First-principles data

At the GFN1-xTB (tight binding) level, W2Mo2SSe7 (Cm, no. 8) (under biaxial strain of +0.75% in the (100) plane) shows a CBM effective mass of 1.04 m0.
In the lab, Pd (Fm-3m) shows a C44 of 71.7 GPa (at room temperature, on a single crystal), a Poisson's ratio of 0.38, a longitudinal speed of sound of 4540 m/s (fcc, 293 K), a transverse speed of sound of 2.005 km/s (cubic, 0 K) and a Debye temperature of 274 K (compiled low-temperature limit). According to LDA, Pd (Fm-3m) has an elastic stiffness coefficient c44 of 82.99 GPa, a ν_VRH of 0.383, a polycrystalline longitudinal elastic wave velocity vl of 4.970 km s⁻¹, a transverse sound velocity vt of the polycrystalline aggregate of 2.166 km s⁻¹ and a ΘD (elastic) of 300.7 K.